{"formula": "As1 P1 Sb2 Si2 Zn2", "sg": "P1, No. 1", "xc": "PET-MAD-S 1.6 (machine-learned potential)", "volume per atom [Å^3/atom]": 23.7}
{"formula": "Heusler MnCo2Si", "sg": "Fm-3m, No. 225", "case": "under biaxial strain of +1.2% in the (001) plane", "xc": "TM", "volume per atom [Å^3/atom]": 10.9, "experiment": "unstrained MnCo2Si (Fm-3m): volume = 11.09 Å³/atom (diffraction)"}
{"formula": "Cu1 Pd1 Ti8 Zn2", "sg": "I4/mmm, No. 139", "xc": "PBEsol", "volume per atom [Å^3/atom]": 15.5}
{"formula": "Hf8 Si1", "sg": "I4/mmm, No. 139", "xc": "PBEsol", "volume per atom [Å^3/atom]": 20.3}
{"formula": "Li1 Na2 Sb1 Te4", "sg": "I-4, No. 82", "xc": "r²SCAN", "remark": "doubtful: it relaxed to a cell whose proportions differ from the given one's by over 8%", "volume per atom [Å^3/atom]": 34.9}
{"formula": "Hf1 O1", "sg": "P-62m, No. 189", "case": "-2% uniaxial strain parallel to [11-20]", "xc": "MACE-MPA-0 (machine-learned potential)", "volume per atom [Å^3/atom]": 12.6}
{"formula": "Mo1 Pd5", "sg": "Cmmm, No. 65", "xc": "PBEsol", "volume per atom [Å^3/atom]": 14.6}
{"formula": "Al1 Bi2 Ga1 N5 Sc1", "sg": "Cm, No. 8", "xc": "r2SCAN+D3(BJ)-ATM+SOC", "volume per atom [Å^3/atom]": 14.7}
{"formula": "Cs2 O4 U1", "sg": "I4/mmm, No. 139", "case": "under biaxial strain of +1.5% in the (001) plane", "xc": "PET-OMat-S+D3(BJ) (machine-learned potential)", "volume per atom [Å^3/atom]": 21.0}
{"formula": "Mn7 Pd9", "sg": "I4/mmm, No. 139", "xc": "HISS", "volume per atom [Å^3/atom]": 15.5}
{"formula": "RbCrVCl6", "sg": "P-31c", "case": "+1.5% biaxial strain in the (0001) plane", "xc": "PBEsol", "volume per atom [Å^3/atom]": 27.6}
{"formula": "Al1 As1 In2 P2", "sg": "I4/mmm, No. 139", "xc": "PBEsol+D3(BJ)", "volume per atom [Å^3/atom]": 18.9}
{"formula": "C3 Hf5 Si1 Ta1", "sg": "P3m1, No. 156", "xc": "r²SCAN", "volume per atom [Å^3/atom]": 15.9}
{"formula": "C5H4N2O3Se2", "sg": "P-1, No. 2", "case": "under an applied pressure of 6 GPa", "xc": "rVV10", "remark": "doubtful: the cell isn't fully relaxed", "volume per atom [Å^3/atom]": 9.8}
{"formula": "Co6 Ni1 Ti5", "sg": "Immm, No. 71", "case": "under an applied pressure of 3 GPa", "xc": "EAM (force field)", "remark": "doubtful: it relaxed to a cell whose proportions differ from the given one's by over 8%", "volume per atom [Å^3/atom]": 13.4}
{"formula": "Cu5 Tl1 Zn4", "sg": "P4/mmm, No. 123", "xc": "r²SCAN", "volume per atom [Å^3/atom]": 13.6}